Calculated properties

MgLa₂O₄ (I4/mmm), (001) in-plane biaxial strain of +1.6%
functional: DFT (PBE)
calculated minimum direct band gap: 2.772 eV

Li2SrSnS4 (I-42m), at 1 GPa
functional: GW (G0W0@PBEsol)
calculated minimum direct band gap: 3.918 eV
measured: Li2SrSnS4 (I-42m) at ambient pressure: optical gap = 3.1 eV (at an unstated temperature, from the absorption edge)

zircon-type YPO₄, +2.25% [100]/[001] shear strain
functional: HSE06@PBE
calculated minimum direct band gap: 8.074 eV
measured: unstrained YPO4 (I41/amd): optical gap = 8.55 eV (powder, 7 K, exciton peak in VUV luminescence excitation spectrum)

Li₆SbBi (R3̄m), (0001) in-plane biaxial strain of +0.5%
functional: SCAN
calculated minimum direct band gap: 1.452 eV